Simulation summary

crystal & space group & observed & theory & volume [A^3/atom] \\
\hline
AlGaO$_{4}$Si & No. 173 & - & r2SCAN & 14.4 \\
Mn2CoPt & Fm-3m & - & r2SCAN & 13.4 \\
BrI$_{3}$Ta & No. 12 & - & r2SCAN+rVV10 & 34.3 \\
LiMgMn2S4 & Imma & - & r2SCAN & 17.0 \\
AgCu3S5 & R3m & - & r2SCAN+rVV10 & 18.8 \\
caesium tellurate & No. 62 & - & r2SCAN+rVV10 & 22.9 \\
Cr$_{2}$O$_{4}$Sr & No. 59 & volume = 12.51 Å³/atom (diffraction) & r2SCAN & 12.5 \\
CuLuP$_{2}$Se$_{6}$ & No. 163 & - & r2SCAN+rVV10 & 23.9 \\
sodium azide & No. 166 & - & r2SCAN & 14.3 \\
Na7V2O2Cl9 & Immm & - & r2SCAN+U+rVV10 & 19.5 \\
Gd$_{2}$LiNaO$_{4}$ & No. 4 & - & r2SCAN & 13.9 \\
F$_{6}$Na$_{2}$V & No. 162 & - & r2SCAN+U & 12.6 \\
LaMnO$_{6}$Ru & No. 149 & - & r2SCAN & 12.8 \\
B$_{2}$FLi$_{3}$O$_{4}$ & No. 72 & - & r2SCAN & 9.0 \\
Al$_{2}$Mg$_{2}$N$_{5}$Sb & No. 33 & - & r2SCAN+rVV10 & 12.0 \\
Cl$_{7}$Gd$_{2}$ & No. 1 & - & r2SCAN & 27.1 \\
BrLa$_{4}$Pb$_{2}$ & No. 122 & - & PBE & 33.3 \\
F$_{6}$O$_{2}$Pt & No. 2 & F6O2Pt (Ia-3): volume = 14.02 Å³/atom (diffraction) & r2SCAN & 14.1 \\
AgKLa$_{2}$S$_{4}$ & No. 63 & - & r2SCAN+D3 & 26.5 \\
NiSnY$_{6}$Zn & No. 71 & - & r2SCAN & 26.7 \\
ZrFe2SiB & Cmcm & - & r2SCAN & 12.9 \\
BaCa2I3Br3 & P21/m & - & PBE & 57.9 \\
TaMn & R-3m & - & r2SCAN & 15.2 \\
CsBiHf2O6 & R3m & - & r2SCAN+rVV10 & 15.0 \\
Ag5BiSe4 & Cmc21 & - & r2SCAN+D4 & 23.1 \\
B$_{2}$FeO$_{6}$Y & No. 148 & - & PBE & 10.6 \\
AlB$_{2}$O$_{6}$Rh & No. 148 & - & r2SCAN+rVV10 & 8.4 \\
F$_{8}$LaSb & No. 66 & - & r2SCAN & 17.9 \\
AlLa$_{2}$NiO$_{6}$ & No. 14 & - & r2SCAN+U & 11.2 \\
CrCuOs & No. 164 & - & PBE & 12.9 \\
strontium superoxide & No. 140 & - & r2SCAN & 15.4 \\
Ba$_{3}$O$_{12}$Tm$_{2}$W$_{2}$ & No. 115 & - & PBE & 15.2 \\